Computed values

LiYS2 [Cm]; r2SCAN meta-GGA; calculated band gap Eg 1.3 eV
BaLaScHfO6 [R3]; HSE06 hybrid DFT; net magnetization 0.0 μ_B/atom
potassium europium titanium oxide KEuTi2O6 [Cm, #8]; r2SCAN meta-GGA; max. atomic moment 6.06 μB; Js 0.59 T; energy of the lowest non-ferromagnetic order relative to the ferromagnetic state 5 meV per magnetic atom
Ta2NbO6 [Immm]; r2SCAN meta-GGA; enthalpy of formation -2.9 eV/atom
Ni3TeO6 [R3, #146]; r²SCAN+rVV10; net magnetization 0.2 μ_B/atom
bismuth manganese selenide Bi2MnSe4 [C2/m, #12]; r²SCAN+rVV10; enthalpy of formation -0.6 eV/atom
Pu2O2S [P-3m1, #164]; r2SCAN meta-GGA; modulus of rigidity 45 GPa; Young modulus 118 GPa
intermetallic NiPdIn2 [C2/m, #12]; r2SCAN meta-GGA; atomic volume 18 Å^3/atom
lanthanum manganese ruthenium oxide La2MnRuO6 [P21/c, #14]; r²SCAN+U; atomic volume 13 Å^3/atom
IrSiS [Pc, #7]; r²SCAN+rVV10; calculated density 8.91 g/cm^3; decomposition energy (negative if stable) 34 meV/atom; cohesive energy per atom 5.85 eV/atom
Cs2HgSiF6 [Fm-3m, #225]; r2SCAN meta-GGA; net magnetization 0.0 μ_B/atom
TlCu(CN)2 [P4/mmm, #123]; HSE06 hybrid DFT; atomic volume 22 Å^3/atom
PbSO3 [Pnma, #62]; HSE06 hybrid DFT; calculated Eg (direct) 4.97 eV
molybdenum phosphide Mo2P3 [P63/mmc, #194]; r2SCAN meta-GGA; atomic volume 16 Å^3/atom
double perovskite La2ZnPtO6; r2SCAN meta-GGA; net magnetization 0.0 μ_B/atom
K3Sb3O8 [P-3m1, #164]; r2SCAN meta-GGA; calculated density 4.20 g/cm^3; decomposition energy (negative if stable) 230 meV/atom; cohesive energy per atom 3.87 eV/atom
Li2GaBO4 [C2221, #20]; r2SCAN meta-GGA; enthalpy of formation -2.4 eV/atom
tetragonal KO2; r2SCAN meta-GGA; calculated density 2.39 g/cm^3; cohesive energy per atom 3.11 eV/atom; vs experiment: density = 2.16 g/cm³ (tetragonal)
manganese vanadium oxide MnVO4 [C2/m, #12]; r²SCAN+U+rVV10; calculated density 3.99 g/cm^3; decomposition energy (negative if stable) 50 meV/atom
manganese bromide MnBr3 [P-31m, #162]; r2SCAN meta-GGA; enthalpy of formation -0.9 eV/atom
thorium manganese carbide ThMnC2 [Amm2, #38]; r2SCAN meta-GGA; atomic volume 14 Å^3/atom
cesium chromium titanium nitride Cs2CrTiN4 [F-43m, #216]; the RPA on formation and cohesion (on PBEsol's orbitals); RPA cohesive energy 4.22 eV/atom
CaSO4 [Cmce]; r2SCAN meta-GGA; enthalpy of formation -2.4 eV/atom; vs experiment: CaSO4 (orthorhombic, Cmcm): formation enthalpy = -1434.1 kJ/mol (298 K)
Hf9Ge5Te7 [P3m1, #156]; r²SCAN+rVV10; enthalpy of formation -0.8 eV/atom
gadolinium cobalt silicide GdCoSi [P4/nmm, #129]; r2SCAN meta-GGA; net magnetization 0.0 μ_B/atom
NaCaSiO3(OH) [P21, #4]; r²SCAN+rVV10; enthalpy of formation -2.7 eV/atom
KH2AsO4 [Fdd2]; G0W0 with the Bethe-Salpeter equation (from r²SCAN); calculated optical energy gap from BSE on top of G0W0 6.27 eV; energy of the lowest-lying direct excitonic state at the G₀W₀+BSE level 6.27 eV; calculated excitonic binding energy entering the optical bandgap 1.49 eV
palladium gallium bromide PdGa2Br8 [C2/m, #12]; r²SCAN+rVV10; atomic volume 31 Å^3/atom; vs experiment: volume = 33.46 Å³/atom (diffraction)
YMn2O5 [Pbam]; r²SCAN+U; enthalpy of formation -2.7 eV/atom
intermetallic Cs7Rb3Ag2Au8 [P4/mmm, #123], no spin; r2SCAN meta-GGA; enthalpy of formation -0.3 eV/atom
Fe2O(PO4) [I41md, #109], start: HSE06; DFT (HSE06); Eg (HSE06 starting point for G₀W₀) 1.03 eV
barium ruthenium palladium antimonide BaRuPdSb2 [P4/nmm, #129]; r2SCAN meta-GGA; atomic volume 25 Å^3/atom